Computed values

Nb$_4$W$_5$Mo (space group P4/mmm), (110) facet, film 9.0 angstroms in thickness; DFT-HSE06; calculated bandgap energy: 0.00 eV
CoPSe (space group P2$_1$/c), (100) facet, film 16.6 angstroms in thickness; BEEF-vdW; calculated bandgap energy: 0.26 eV
L12 VPt$_3$; DFT-r2SCAN; D(E) averaged from about 0.4 eV below to about 0.4 eV above E$_F$: 0.859 states/eV per atom; spin polarisation of the electronic states near the Fermi level: 63.50 %; max. atomic spin moment m$_s$: 1.692 μ_B [experiment: VPt3 (phase not stated): ordered moment = 1 μB (for V, 1.7 K, atomically ordered)]
2H-YCuO2 (space group P63/mmc); DFT-HSE06; cell parameter a: 3.527 Å; unit-cell edge length c: 11.38 Å; mass density: 4.996 g/cm^3; average nearest-neighbor distance: 1.934 Å; shortest nearest-neighbor distance: 1.819 Å [experiment: a = 3.522, c = 11.42 Å (powder)]
Ga2Al2B3As7 (space group I-4m2); r2SCAN+D3(BJ); enthalpy of formation: -0.15 eV/atom
Co$_4$PtNi$_3$ (space group R3m), (11$\bar{2}$0) facet, film 6.3 angstroms in thickness; DFT-PBEsol; calculated bandgap energy: 0.00 eV
Hf4C3Sb (space group P63/mmc), P substituting for C (site 1 of 2), 1 in 18; DFT-r2SCAN; cell parameter a: 3.373 Å; unit-cell edge length c: 24.50 Å; average bond length at the dopant site (6 nearest neighbors): 2.486 Å; change in average atomic volume: 1.631 %
AgBC4P2N2 (space group Cmm2); DFT-r2SCAN (remark: doubtful: the cell and its end members may not have kept one structure); formation energy referenced to the P$\bar{4}$3m phases of AgBC$_4$N$_4$ and AgBC$_4$P$_4$: -33.02 meV atom⁻¹
Fe$_4$Pd$_4$Ni$_5$ (space group I4/m), (100) facet, film 9.4 angstroms in thickness; DFT-PBEsol; E$_{surf}$: 2.26 J/m2
TaW$_2$MoN$_4$ (space group P$\bar{6}$m2); DFT-PBEsol; elastic stiffness coefficient c$_{33}$: 801.2 GPa; elastic stiffness coefficient c$_{44}$: 251.2 GPa; ν (Hill average): 0.249; polycrystalline longitudinal sound velocity: 6.986 km/s; transverse wave speed c$_T$ in a polycrystalline solid: 4.038 km/s; Θ$_D$ (elastic): 617.8 K
CdZnI$_4$ (space group P$\bar{4}$m2), neutral I vacancy defect (next to 2 Zn), 24-atom cell, μ$_i$ = μ$_i$(pure element); HSE06+D3(BJ) (remark: doubtful: it includes the strain energy of another functional's geometry); formation enthalpy: 3.81 eV
Ta$_5$W$_4$Ru (space group P4/mmm), (110) facet, film 9.0 angstroms in thickness; DFT-HSE06; calculated bandgap energy: 0.00 eV
TeSe$_2$ (space group R$\bar{3}$m); HSE06+D3; volume: 28.1 Å^3/atom
Ca2RhNiGe2 (space group P-4m2), Pt substituting for Rh, 1 in 4; DFT-r2SCAN; D(E) averaged from about 0.4 eV below to about 0.4 eV above E$_F$: 0.737 states/eV per atom
Zr$_5$Ge$_3$ (space group P6$_3$/mcm), Ta on the Zr site (15-fold site), sublattice concentration 1/20; DFT-r2SCAN; cell parameter a: 8.067 Å; unit-cell edge length c: 5.600 Å; average bond length at the dopant site (15 nearest neighbors): 3.223 Å; change in average atomic volume: -0.901 %
Zr$_2$TiAl$_3$ (space group P6$_3$/mmc), (10$\bar{1}$0) facet, film 4.7 angstroms in thickness; BEEF-vdW; calculated bandgap energy: 0.00 eV